Calculated properties

DFT (r2SCAN) gives MgGeP$_{2}$ in R$\bar{3}$m a cell volume per atom of 17.7 Å^3/atom.
Experimentally, unstrained PdCu (Pm-3m) has a volume of 13.34 Å³/atom (diffraction). DFT-PBEsol predicts that B2 PdCu in Pm-3m (+1.2% biaxial strain in the (001) plane) has a cell volume per atom of 13.1 Å^3/atom.
In experiments on CsI (Pm-3m), the volume is 47.62 Å³/atom (diffraction). DFT (LDA) gives CsCl-type CsI in Pm-3m a cell volume per atom of 43.4 Å^3/atom.
PET-OMat-S (machine-learned potential) gives Ti$_{2}$In in I4/mmm a cell volume per atom of 18.9 Å^3/atom.